Simulation summary

Q: What does DFT (r2SCAN) give for Ga4I7 (R-3m)?
A: The formation energy from the elements is -0.55 eV atom⁻¹.

Task: estimate the DFT-PBE result for TaWC2 (R-3m) (-1.2% uniaxial strain along [1-100]).
Answer: a 3.109 Å, c-axis lattice parameter 15.37 Å, crystal density 14.95 g cm⁻³, average nearest-neighbor distance ⟨d_NN⟩ 2.199 Å, smallest first-neighbour distance of tantalum 2.214 Å and longest Ta bond length in the first coordination shell 2.225 Å

Task: estimate the DFT-PBEsol result for Cd2SSe (Pm) (-1% uniaxial strain along [100]).
Answer: hole eff. mass (directional harmonic avg.) 0.235 mₑ, ΔE vs. the undeformed cell 0.454 meV per atom and σ (uniaxial, tension positive) -0.450 GPa

Task: estimate the HSEsol result for Ga5P3As2 (R3m) (+2.4% biaxial strain in the (0001) plane).
Answer: computed bandgap 1.28 eV
Measurements on unstrained GaAs0.4P0.6 (alloy, F-43m) find a band gap of 2.1 eV (300 K).

Q: What does DFT-PBEsol give for MgZn (P63/mmc) (-1% biaxial strain in the (0001) plane)?
A: The mean atomic volume is 17.3 Å³/atom.

Q: What does CHGNet 0.3.0 (machine-learned potential) give for chalcopyrite copper thiogallate (+1.2% biaxial strain in the (100) plane)?
A: The ΔE vs. the undeformed cell is 0.494 meV per atom and the mean in-plane normal stress in the tension-positive convention is 0.310 GPa.

Task: estimate the SevenNet-l3i5 (machine-learned potential) result for AlPtCuTi (P4mm) (remark: without LO-TO splitting).
Answer: highest phonon wavenumber at q = 0 (without LO–TO splitting) 277 cm-1

Q: What does GLLB-SC give for thallium monochloride (Cmcm) (+1% biaxial strain in the (100) plane, other dimensions held) (remark: doubtful)?
A: The conduction-band effective mass is 0.35 mₑ.
Experiment gives unstrained TlCl (Pm-3m) an electron mass of 0.56 m_e (polaron mass, cyclotron resonance).

Task: estimate the MACE-MPA-0 (machine-learned potential) result for CoSb6Te2 (P-62m) (at 1 GPa).
Answer: mean atomic volume 26.6 Å³/atom

Q: What does DFT-PBEsol give for Ir8GeSi7 (Cm)?
A: The Ir-site bond length averaged over the 10 nearest neighbours is 2.654 Å.

Q: What does PBE0@PBE give for InAlSb2 (R3m) (at 8 GPa)?
A: The computed bandgap is 1.91 eV.

Task: estimate the DFT-PBE result for manganous sulfide (Cmc21) (-0.75% uniaxial strain along [100]).
Answer: a 3.872 Å, unit-cell edge length b 6.653 Å, c-axis lattice parameter 6.414 Å, crystal density 3.498 g cm⁻³, average nearest-neighbor distance ⟨d_NN⟩ 2.367 Å and smallest first-neighbour distance of sulfur 2.367 Å
When unstrained MnS (α, Fm-3m) is measured, the density is 3.99 g/cm³ (pycnometry).